DFT results

MACE-MPA-0 (machine-learned potential) run on InGa5NPBi4 in Pmm2 (remark: without LO-TO splitting) finished: highest phonon wavenumber at q = 0 (without LO–TO splitting) = 440 cm-1
r2SCAN+D3(BJ) run on InGaTe2 in P3m1, +2.4% biaxial strain in the (0001) plane, other dimensions held (remark: without LO-TO splitting) finished: highest phonon wavenumber at q = 0 (without LO–TO splitting) = 240 cm-1
r2SCAN meta-GGA run on In2MnZnF6 in Fm-3m, +1% (110) biaxial strain (remark: without LO-TO splitting) finished: highest phonon wavenumber at q = 0 (without LO–TO splitting) = 466 cm-1
DFT (PBEsol) run on CdPb3Sn2S6 in Pm (remark: without LO-TO splitting) finished: highest phonon wavenumber at q = 0 (without LO–TO splitting) = 245 cm-1
DFT (PBEsol) run on FeSi-type ruthenium monosilicide, -0.5% uniaxial deformation along [110] (remark: without LO-TO splitting) finished: highest phonon wavenumber at q = 0 (without LO–TO splitting) = 448 cm-1
DFT-LDA run on α-nitrogen (N), at p = 3 GPa (remark: without LO-TO splitting) finished: highest phonon wavenumber at q = 0 (without LO–TO splitting) = 2410 cm-1 [experiment: N2 (Pa-3) at ambient pressure: highest zone-centre phonon 2328 cm⁻¹ (Raman)]
r2SCAN meta-GGA run on Mg4ZnS5 in I-4m2 (remark: without LO-TO splitting) finished: highest phonon wavenumber at q = 0 (without LO–TO splitting) = 424 cm-1
r2SCAN+D3(BJ) run on Se2Te in C2 (remark: doubtful: it relaxed to a cell whose proportions differ from the given one's by over 8%; without LO-TO splitting) finished: highest phonon wavenumber at q = 0 (without LO–TO splitting) = 198 cm-1
DFT (PBEsol) run on In3BSb4 in I-42m (remark: without LO-TO splitting) finished: highest phonon wavenumber at q = 0 (without LO–TO splitting) = 509 cm-1
vdW-DF2 run on Ca2In2S5 in P-3m1, +0.8% (0001) biaxial strain (remark: without LO-TO splitting) finished: highest phonon wavenumber at q = 0 (without LO–TO splitting) = 365 cm-1
r2SCAN meta-GGA run on Ag2NaInI4 in P2/m (remark: without LO-TO splitting) finished: highest phonon wavenumber at q = 0 (without LO–TO splitting) = 120 cm-1
PET-MAD-S 1.6 (machine-learned potential) run on rubidium cadmium chloride (RbCdCl3) in P6_3/mmc (remark: without LO-TO splitting) finished: highest phonon wavenumber at q = 0 (without LO–TO splitting) = 264 cm-1
r2SCAN meta-GGA run on magnesium metasilicate (MgSiO3) in C2/m (remark: without LO-TO splitting) finished: highest phonon wavenumber at q = 0 (without LO–TO splitting) = 1050 cm-1 [experiment: MgSiO3 (R-3): highest zone-centre phonon 802 cm⁻¹ (powder, 293 K, Raman spectroscopy)]
HSE06 hybrid DFT run on Ba2AlSbO6 in Fm-3m (remark: without LO-TO splitting) finished: highest phonon wavenumber at q = 0 (without LO–TO splitting) = 741 cm-1
SevenNet-0 (machine-learned potential) run on LaRh2AsP in I4mm (remark: doubtful: it relaxed to a cell whose proportions differ from the given one's by over 8%; without LO-TO splitting) finished: highest phonon wavenumber at q = 0 (without LO–TO splitting) = 288 cm-1
r2SCAN+D4 run on AlBiO4 in P3121 (remark: without LO-TO splitting) finished: highest phonon wavenumber at q = 0 (without LO–TO splitting) = 856 cm-1